Within HSE06, KBaHgSb (110) in F-43m (5.8 Å thick film) is found to have an average distance from each atom to its closest neighbor of 3.482 Å, a slab thickness between the outermost nuclei of 3.975 Å and a separation of the closest pair of atoms of 3.367 Å.
Neutral interstitial As (As_{i}) in In5AlAs6 in Pm (vs. pure elements, 24 atoms/cell) was studied in PBEsol+D3(BJ) (remark: doubtful: it includes the strain energy of another functional's geometry), where its formation energy equals 2.3 eV.
Within HSEsol, RbHgBiBr6 (11-20) in P312 (3.7 Å thick film) is found to have an E_vac − E_VBM of 7.0 eV.
Within vdW-DF2, Cd incorporated on the Zn sublattice (Cd_{Zn}) (11-fold site) in Ir2AuZn4 in Cmmm (1 of 16 replaced) is found to have a density of electronic states g(E) within roughly 0.4 eV on either side of the Fermi level of 0.301 states/eV per atom.
Within HSE06, BaV3O8 in P21/m is found to have a lattice parameter a of 7.454 Å, a cell parameter along the b axis of 5.526 Å, a cell parameter along the c axis of 8.301 Å and a β (conventional cell) of 107.3 deg. In the lab, it shows a = 7.432, b = 5.549, c = 8.2 Å (monoclinic, powder XRD, on the paper's own axes).
Within r2SCAN, the (11-20) surface of Hg2Zn3SeTe4 in R3m (8.7 Å film) is found to have an electron affinity χ of 4.0 eV.
Ba2GeO4 (001) in I4/mmm (12.9 Å thick film) was studied in rigid-ion Morse (force field), where its surface formation energy equals 0.6 J m-2.
Hf2ZrMo3N6 (10-10) in P-62m (4.4 Å thick film) was studied in vdW-DF-C09, where its density of electronic states g(E) within roughly 0.2 eV on either side of the Fermi level equals 0.679 states/eV per atom.
Within PET-MAD-S 1.6 (machine-learned potential), a neutral C interstitial in SrAl in Cmcm (32-atom cell, Al-rich) is found to have a formation energy of 0.9 eV.
HfPdCuIn in F-43m was studied in HSE06, where its density of electronic states g(E) within roughly 0.4 eV on either side of the Fermi level equals 0.290 states/eV per atom.
Within PBEsol, a neutral N monovacancy (V_{N}) (site 1 of 4) in In3AlN4 in Pmn21 (32-site supercell) is found to have a calculated largest energy gap near the Fermi level of 0.896 eV and a calculated HOMO-LUMO energy gap ΔE_HL of 0.000 eV.
A neutral B vacancy in YZrB4 in P6/mmm (24-atom cell) was studied in HSE06, where its density of electronic states g(E) within roughly 0.4 eV on either side of the Fermi level equals 0.231 states/eV per atom.
Within optPBE-vdW, a neutral N interstitial in YSc6GaN8 in Pmm2 (32-atom cell, from the pure elements) (remark: doubtful: it includes the strain energy of another functional's geometry) is found to have a formation energy of 2.1 eV.
Within r²SCAN+rVV10, Ge2SbPTe6 in Pm is found to have a D_calc of 6.186 g/cm3, an average distance from each atom to its closest neighbor of 2.816 Å, a lattice parameter a of 6.922 Å, a cell parameter along the b axis of 4.046 Å, a cell parameter along the c axis of 10.20 Å and a β (conventional cell) of 90.37 deg.
Within PBEsol, Ag12AlSn3 in P4/mmm is found to have a heat of formation of 0.0 eV/atom.
Ga incorporated on the Ti sublattice (Ga_{Ti}) in Ti2C in I41/amd (1 of 16 replaced) was studied in AM05 (remark: doubtful: it includes the strain energy of another functional's geometry), where its ΔE_sub equals 2.1 eV.